{"compound": "Pd3Nb", "space_group": "#194", "method": "PET-OMat-S (machine-learned potential)", "cell volume per atom [Å³/atom]": 15.6, "experiment": "Pd3Nb (I4/mmm): volume 14.90 Å³/atom (diffraction)"}
{"compound": "beta-tellurium(VI) oxide", "system": "uniaxial strain ∥ [0001]: +3%, transverse dimensions constant", "method": "RS-DDH", "calculated direct band gap [eV]": 2.806}
{"compound": "ordered Sn0.4Ge0.6", "space_group": "#74", "method": "PET-OMAD-S (machine-learned potential)", "Debye temperature derived from elastic moduli [K]": 234.3}
{"compound": "Be2HgZnS4", "space_group": "R3m", "method": "DFT (PBEsol)", "wavenumber of the lowest-lying optical phonon at the Brillouin zone centre (negative if imaginary) [cm-1]": 32.61}
{"compound": "Al2CaSe4", "space_group": "#82", "method": "HSE06 hybrid DFT", "ΔEf [eV/atom]": -1.33}
{"compound": "ZnSr2PAs", "space_group": "#11", "method": "M05", "calculated energy gap [eV]": 2.13}
{"compound": "Al3MoY2", "space_group": "#166", "system": "in the Sc2MoAl3 lattice", "method": "HSE06 hybrid DFT", "calculated energy gap [eV]": 0.00}
{"compound": "tellurium(IV) oxide", "space_group": "#135", "method": "HSE06+D3(BJ)", "frequency of the highest optical mode at Γ in the computed cell [cm-1]": 834.7}
{"compound": "Sn4HfSe9Te", "space_group": "#156", "system": "in the HfPt4Se9Te lattice", "method": "optB88-vdW", "DOS near EF (about ±0.4 eV) [states/eV per atom]": 0.176}
{"compound": "Sn3GaIn2Zn2Sr2", "space_group": "#5", "method": "HSE06 hybrid DFT", "calculated energy gap [eV]": 0.00}
{"compound": "AuIn2LaO6", "space_group": "#2", "method": "DFT (PBEsol)", "Debye temperature derived from elastic moduli [K]": 345.5}
{"compound": "B1 potassium fluoride", "system": "(111)-plane biaxial strain: +1.6%", "method": "HSE06+BSE", "binding energy of the lowest Q = 0 exciton [eV]": 1.705, "first bright exciton energy EX [eV]": 6.262, "589 nm refractive index with excitonic contributions included": 1.477, "experiment": "unstrained KF (Fm-3m): exciton binding energy 0.9 eV (tightly bound (Frenkel) exciton), refractive index 1.355 (extrapolated to infinite wavelength)"}
{"compound": "Au2AgKSe2", "space_group": "#12", "method": "r2SCAN+D3(BJ)-ATM", "conduction-band effective mass [m₀]": 0.33}
{"compound": "Bi2STeF2", "space_group": "P3m1", "method": "rVV10", "calculated direct band gap [eV]": 1.276}
{"compound": "In3AlSbPAs2", "space_group": "Cm", "method": "r2SCAN meta-GGA", "cell volume per atom [Å³/atom]": 27.8}
{"compound": "Mo2V5", "space_group": "#139", "method": "r2SCAN meta-GGA", "cell volume per atom [Å³/atom]": 13.9}
{"compound": "YHBrI", "space_group": "#186", "method": "rVV10", "remark": "without LO-TO splitting", "maximum zone-center phonon frequency (no LO-TO splitting) [cm-1]": 980}
{"compound": "MoTi3Si2", "space_group": "#42", "system": "uniaxial strain ∥ [010]: -1%", "method": "DFT-LDA", "DOS near EF (about ±0.2 eV) [states/eV per atom]": 0.725, "strain-induced change in total energy [meV/atom]": 1.329, "uniaxial stress σ (positive in tension) [GPa]": -3.021}
{"compound": "AlScF6", "space_group": "#225", "method": "DFT (PBEsol)", "isotropic Poisson ratio (VRH)": 0.287, "polycrystalline longitudinal sound velocity [km s⁻¹]": 8.150, "transverse wave speed cT in a polycrystalline solid [km s⁻¹]": 4.455, "Debye temperature derived from elastic moduli [K]": 615.3}
{"compound": "AlCoMn2", "space_group": "#216", "system": "(110)-plane biaxial strain: -3%", "method": "DFT (PBEsol)", "remark": "doubtful; without LO-TO splitting", "maximum zone-center phonon frequency (no LO-TO splitting) [cm-1]": 428}
{"compound": "AlLaSeS", "space_group": "#6", "method": "HSE06 hybrid DFT", "calculated energy gap [eV]": 0.72}
{"compound": "InGaSeTe", "space_group": "P3m1", "system": "-0.5% biaxial strain in the (0001) plane", "method": "HSE06+D3", "calculated direct band gap [eV]": 0.953, "strain-induced change in total energy [meV/atom]": 0.548, "mean in-plane normal stress in the tension-positive convention [GPa]": -0.363}
{"compound": "In2GaAlAs3P", "space_group": "Cm", "system": "-2% biaxial strain in the (001) plane", "method": "r2SCAN meta-GGA", "remark": "without LO-TO splitting", "maximum zone-center phonon frequency (no LO-TO splitting) [cm-1]": 368}
{"compound": "Nb2CrCN2", "space_group": "#71", "system": "(010)-plane biaxial strain: +3%", "method": "r2SCAN meta-GGA", "DOS near EF (about ±0.4 eV) [states/eV per atom]": 0.426, "frequency of the highest optical mode at Γ in the computed cell [cm-1]": 677.0, "largest local spin magnetic moment μ_spin [μ_B]": 2.524, "strain-induced change in total energy [meV/atom]": 28.70, "mean in-plane normal stress in the tension-positive convention [GPa]": 13.22}